Task: estimate the PBE+D3(BJ) result for FeZnAsCl (space group Cm).
Answer: mean bond length between the Fe site and its 4 nearest neighbours 2.427 Å

Task: estimate the CHGNet 0.3.0 (machine-learned potential) result for VRuO4 (space group Cmmm) (+1.2% [001] uniaxial strain) (remark: doubtful: it relaxed to a cell whose proportions differ from the given one's by over 8%).
Answer: E_strain 0.896 meV per atom and uniaxial stress (+ tensile, − compressive) 2.294 GPa

Task: estimate the r2SCAN meta-GGA result for GeTiO3 (space group Pm-3m).
Answer: CBM effective mass 0.29 m_e

Task: estimate the DFT (PBE) result for BaSrZr2O6 (space group P4/mmm) (remark: doubtful).
Answer: direction-averaged hole mass m_h (harmonic mean) 1.214 m_e

Q: What does r²SCAN+rVV10 give for Pb4SSe2Te (space group Cm) (remark: doubtful: it includes the strain energy of another functional's geometry)?
A: The formation energy from the elements is -0.64 eV atom⁻¹.

Q: What does HSE06@PBE give for ordered Ga0.375Al0.625N (space group P3m1) (ordered P3m1 structure with 25% unlike-atom pairs)?
A: The calculated direct gap E_g,dir is 4.245 eV.

Q: What does DFT-LDA give for an isolated sheet of VZrTiS6?
A: The magnetic moment is 0.11 μB/atom.

Task: estimate the AM05 result for AlN.
Answer: atomic volume 10.5 Å³ per atom
In experiments on it, the volume is 10.43 Å³/atom (diffraction).

Q: What does HSEsol give for an isolated sheet of CrNbS4 (remark: doubtful: this k-mesh is coarse for a metal)?
A: The vacuum work function is 6.21 eV.

Task: estimate the PBE+D3(BJ) result for Sb2S3 (space group R-3m) (-1.2% isotropic strain within the (0001) plane).
Answer: atomic volume 23.3 Å³ per atom
Measurements on unstrained Sb2S3 (Pnma) find a volume of 24.37 Å³/atom (diffraction).

Task: estimate the GLLB-SC result for double perovskite Sr2MgWO6 (space group I4/m) (-3.6% isotropic strain within the (001) plane) (remark: doubtful).
Answer: CBM effective mass 1.89 m_e

Q: What does r2SCAN meta-GGA give for Al8P2As3Sb3 (space group P3m1) (+2.4% uniaxial strain along [0001], other dimensions held)?
A: The E_strain is 6.413 meV per atom and the uniaxial stress (+ tensile, − compressive) is 3.424 GPa.

Q: What does r2SCAN meta-GGA give for Ag2AlGaS4 (space group I-4)?
A: The K_0 is 69 GPa.

Q: What does MACE-MPA-0+D3(BJ) (machine-learned potential) give for MgZn2Se3 (space group P3m1)?
A: The Voigt–Reuss–Hill shear modulus is 20.67 GPa, the polycrystalline Young's modulus (Hill) is 55.47 GPa, the elastic modulus C11 is 89.24 GPa, the elastic modulus C12 is 48.43 GPa, the elastic modulus C13 is 36.91 GPa and the elastic modulus C33 is 104.0 GPa.

Task: estimate the DFT (PBE) result for LaLuAl2O6 (space group P-3m1).
Answer: crystallographic density D_x 6.179 g/cm^3, mean NN distance 1.951 Å, lattice parameter along the a axis 3.545 Å, c 11.46 Å and mean bond length between the La site and its 6 nearest neighbours 2.366 Å

Q: What does r2SCAN meta-GGA give for PtCuGe2 (space group Pnnm) (remark: doubtful: it includes the strain energy of another functional's geometry)?
A: The formation energy from the elements is -0.21 eV atom⁻¹.

Q: What does PBE+U give for La2CoTi3O10 (space group I-4m2)?
A: The atomic volume is 12.7 Å³ per atom.

Q: What does DFT (PBE) give for Cu3CSe (space group Pmmm) (+1% uniaxial strain along [100])?
A: The atomic volume is 14.0 Å³ per atom.

Task: estimate the PBE+D3(BJ) result for AsAl3B4N8 (space group Pmm2).
Answer: crystallographic density D_x 3.013 g/cm^3, mean NN distance 1.588 Å, lattice parameter along the a axis 2.795 Å, lattice parameter b 5.982 Å, c 10.26 Å and mean bond length between the As site and its 3 nearest neighbours 1.808 Å

Task: estimate the PET-MAD-S 1.6+D3(BJ) (machine-learned potential) result for In5GaSb6 (space group P-4m2).
Answer: lowest zone-center optical phonon frequency (negative if imaginary) 33.92 cm^-1

Q: What does Stillinger-Weber (force field) give for Cd3HgZnSe5 (space group Cm) (ordered Cm structure with 67% unlike-atom pairs)?
A: The total energy with respect to the Cm configuration with 33% unlike-atom pairs is 0.764 meV per atom.

Q: What does DFT (PBEsol) give for an isolated sheet of MoTe2?
A: The lattice parameter along the a axis is 3.490 Å, the mean NN distance is 2.706 Å, the separation of the outermost nuclei along the surface normal is 3.612 Å, the shortest Te–neighbor distance in the first coordination shell is 2.706 Å and the distance from Te to its farthest first-shell neighbor is 2.706 Å.

Task: estimate the MACE-MPA-0 (machine-learned potential) result for SnGe2S3 (space group C2/m) (remark: without LO-TO splitting).
Answer: highest-frequency Γ mode without LO–TO splitting 245 cm^-1

Task: estimate the PET-OMat-S (machine-learned potential) result for TiGe (space group F-43m).
Answer: formation energy from the elements 0.42 eV atom⁻¹